* MnFe3Pd3Ni (Pmm2), +2.4% biaxial strain in the (001) plane: r2SCAN meta-GGA magnetization M 1.88 μ_B/atom
* hafnium tetrachloride (HfCl4) (P2/c): SCAN theoretical min. direct gap 4.330 eV
* GeP2 (Pa-3): HSEsol theoretical VBM–CBM gap 0.00 eV
* bismuth iridate pyrochlore, -0.75% (111) biaxial strain: r2SCAN meta-GGA a-axis length 10.33 angstrom, density ρ 11.01 g/cm³, average nearest-neighbor distance 2.073 angstrom, smallest first-neighbour distance of iridium 2.008 angstrom, distance from iridium to the furthest atom in its first coordination sphere 2.024 angstrom, strain along the (111) plane normal 0.671 % [experimental value: unstrained Bi2Ir2O7 (pyrochlore, Fd-3m): a = 10.331 Å (powder, X-ray diffraction)]
* Y2Al3 (Cmcm), constrained to the Y2Ga3 lattice: r2SCAN meta-GGA elastic Debye temperature θ_D 412.2 K
* La2Cu2AlGa5 (Amm2), uniaxial strain ε = +1.2% along [001]: HISS+SOC theoretical VBM–CBM gap 0.00 eV
* Ni2Ir2GeSi (P4/mmm): MACE-MPA-0 (machine-learned potential) mean atomic volume 14.5 Å³/atom
* TlInB2O6 (R-3): HSE06@PBE theoretical min. direct gap 3.785 eV